{"compound": "Na4SSe", "space_group": "P4/mmm", "system": "-2% biaxial strain in the (001) plane", "method": "PBE0@PBE", "calculated minimum direct energy gap [eV]": 3.934}
{"compound": "monoclinic RuCoNi2Si8 (ruthenium cobalt nickel silicide)", "space_group": "P2/m, monoclinic", "method": "PBE", "remark": "doubtful: it includes the strain energy of another functional's geometry", "formation energy per atom [eV/atom]": -0.36}
{"compound": "hexagonal aluminium nitride (AlN)", "space_group": "P63/mmc, hexagonal", "system": "under an applied pressure of 1.5 GPa", "observed": "AlN (P63mc) at ambient pressure: volume 10.43 Å³/atom (diffraction)", "method": "LDA", "volume per atom [Å³/atom]": 13.8}
{"compound": "elemental silicon (Si)", "observed": "Poisson's ratio 0.22 (polycrystal, polysilicon), microindentation hardness 1100 kgf/mm² (293 K, as cast), longitudinal speed of sound 8.99 km/s (single crystal), transverse speed of sound 5.84 km/s (approximate), Debye temperature 645 K (cubic, single crystal)", "method": "r2SCAN", "νH": 0.212, "empirical Vickers hardness estimate [GPa]": 10.47, "longitudinal acoustic velocity (polycrystalline average) [km s⁻¹]": 9.048, "aggregate shear-wave velocity VS [km s⁻¹]": 5.470, "θD from elastic constants [K]": 661.9}
{"compound": "monoclinic N2 O1 Ti2", "space_group": "Cc, monoclinic", "method": "PBEsol", "remark": "doubtful", "electron effective mass m* [m_0]": 1.42}
{"compound": "tetragonal SrAg2Si2 (strontium silver silicide)", "space_group": "I4/mmm, tetragonal", "system": "ε_biax = -2% in the (001) plane", "method": "PBEsol", "near-Fermi-level density of states (DOS, window half-width ≈ 0.2 eV) [states/eV per atom]": 0.273, "elastic strain energy [meV/atom]": 6.172, "avg. in-plane stress (+ = tension) [GPa]": -2.689}
{"compound": "orthorhombic MgSnTa2O8 (magnesium tin tantalum oxide)", "space_group": "Amm2, orthorhombic", "system": "ε_biax = -0.5% in the (010) plane", "method": "r2SCAN", "electron effective mass m* [m_0]": 1.07}
{"compound": "MgS", "space_group": "F-43m", "system": "+1.5% uniaxial strain along [111]", "observed": "unstrained MgS (Fm-3m): highest zone-centre phonon 240 cm⁻¹ (infrared spectroscopy)", "method": "r2SCAN", "remark": "without LO-TO splitting", "highest optical phonon frequency at Γ [cm⁻¹]": 333}
{"compound": "SnSe", "space_group": "P63/mmc", "observed": "SnSe (Pnma): formation enthalpy -83.27 kJ/mol (298 K, Knudsen effusion mass spectrometry)", "method": "rev-vdW-DF2", "formation energy per atom [eV/atom]": -0.41}
{"compound": "hexagonal CdSc2SnO6 (cadmium scandium tin oxide)", "space_group": "P-6m2, hexagonal", "method": "rev-vdW-DF2", "remark": "doubtful: it includes the strain energy of another functional's geometry", "formation energy per atom [eV/atom]": -2.39}
{"compound": "CuNiO4 (copper nickel oxide)", "system": "2D form, biaxially strained in plane by +3%", "method": "PET-OMat-S (machine-learned potential)", "elastic strain energy [meV/atom]": 15.01, "mean in-plane stress (σxx + σyy)/2 (negative in compression) [N/m]": 3.122}
{"compound": "S1 Sc2 Se1 Te1", "system": "2D form", "method": "LAK", "remark": "doubtful", "ionization potential [eV]": 5.93}
{"compound": "Ni2Cu2CdGe", "space_group": "P-6m2", "method": "PBE", "near-Fermi-level density of states (DOS, window half-width ≈ 0.2 eV) [states/eV per atom]": 0.516}
{"compound": "cubic germanium(IV) nitride (Ge3N4)", "space_group": "I-43d, cubic", "method": "PBE", "calculated energy band gap [eV]": 1.96}
{"compound": "TlInAsBr", "space_group": "Fmmm", "method": "PBE", "volume per atom [Å³/atom]": 31.5}
{"compound": "trigonal ordered Ga0.75Al0.25N", "space_group": "P3m1, trigonal", "system": "+1.2% [0001]/[1-100] shear strain", "observed": "Ga0.75Al0.25N (alloy, P63mc): band gap 3.95 eV (film, 106 nm, 300 K, spectroscopic ellipsometry)", "method": "PBEsol", "calculated minimum direct energy gap [eV]": 2.146}
{"compound": "monoclinic In1 Sb3 Se1 Te5", "space_group": "Cm, monoclinic", "system": "in the BiSb3SeTe5 lattice", "method": "PBE+D3(BJ)", "avg. NN distance rNN [angstrom]": 2.843, "In-site bond length averaged over the 3 nearest neighbours [angstrom]": 2.742}
{"compound": "tetragonal ordered CdSe0.25Te0.75", "space_group": "I-42m, tetragonal", "method": "r2SCAN", "lattice parameter a [angstrom]": 6.455, "unit-cell parameter c [angstrom]": 12.89, "calculated density [g/cm^3]": 5.636, "avg. NN distance rNN [angstrom]": 2.738}
{"compound": "monoclinic C1 N4 Ti5", "space_group": "C2/m, monoclinic", "system": "ε_biax = -2% in the (001) plane", "method": "GFN1-xTB (tight binding)", "elastic strain energy [meV/atom]": 9.374, "avg. in-plane stress (+ = tension) [GPa]": -8.584}
{"compound": "orthorhombic ordered TaGe0.5Si1.5", "space_group": "Amm2, orthorhombic", "method": "PBEsol", "near-Fermi-level density of states (DOS, window half-width ≈ 0.2 eV) [states/eV per atom]": 0.279}
{"compound": "monoclinic C3 Ge1 Si4", "space_group": "Cm, monoclinic", "method": "PBE", "shortest Ge nearest-neighbour distance [angstrom]": 2.247, "distance from Ge to its farthest first-shell neighbor [angstrom]": 2.264}
{"compound": "tetragonal barium ferromolybdate (Ba2FeMoO6)", "space_group": "P4/mmm, tetragonal", "observed": "Ba2FeMoO6 (Fm-3m): ordered moment 4.1 μB (for Fe, give or take 0.1, at 10 K, by neutron diffraction, on a powder)", "method": "PW91", "near-Fermi-level density of states (DOS, window half-width ≈ 0.2 eV) [states/eV per atom]": 0.263, "spin polarization near the Fermi level [%]": -39.99, "largest on-site spin moment [μ_B]": 3.470}
{"compound": "cubic manganese metal (Mn)", "space_group": "Fm-3m, cubic", "observed": "Mn (I-43m): shear modulus 80 GPa; Mn (cubic): Young's modulus 198 GPa", "method": "MEAM (force field)", "shear modulus (VRH average) [GPa]": 39.65, "Young's modulus (Voigt–Reuss–Hill average) [GPa]": 108.4, "elastic modulus C11 [GPa]": 162.6, "elastic modulus C12 [GPa]": 123.1, "elastic modulus C44 [GPa]": 63.03}
{"compound": "tetragonal Mo-Re compound MoRe3", "space_group": "I4/mmm, tetragonal", "method": "PBEsol", "near-Fermi-level density of states (DOS, window half-width ≈ 0.2 eV) [states/eV per atom]": 0.793, "average electron speed at the Fermi level [10⁵ m/s]": 7.054, "energy relative to the Pmm2 phase [meV/atom]": -1.98}